YRu₃Si₂ (yttrium ruthenium silicide) (space group P6/mmm, No. 191) by r²SCAN (remark: the magnetic order is undecided) -> largest atomic moment 0.34 μB, magnetisation 0.12 T, size of the spin polarisation at Fermi level 22 %, lead of parallel spins over the best other order 3 meV per magnetic atom
La4As3 (space group I-43d) by r²SCAN -> energy of formation -1.53 eV per atom
Nb₃N₄ (niobium nitride) (space group P6̄m2, No. 187) by LDA -> volume 10.2 Å³ per atom
USnTe (uranium tin telluride) (space group P4/nmm, No. 129) by r²SCAN+rVV10 -> volume 28.3 Å³ per atom [lab value: volume = 27.61 Å³/atom (diffraction)]
AsS₂Tl (space group Cc, No. 9) by r²SCAN+rVV10 -> volume 26.3 Å³ per atom [lab value: AsS2Tl (P21/c): volume = 25.65 Å³/atom (diffraction)]
TlBa₂NbO₆ (thallium barium niobium oxide) (space group R3̄, No. 148) by HSE06 -> volume 14.8 Å³ per atom
SrCu2 (space group P6/mmm) by PBEsol -> logarithmic mean energy of the phonons that couple 11.9 meV, product of λ and the phonons' mean square energy 36 meV²
MgNiAs (space group F-43m) by r²SCAN -> volume 15.7 Å³ per atom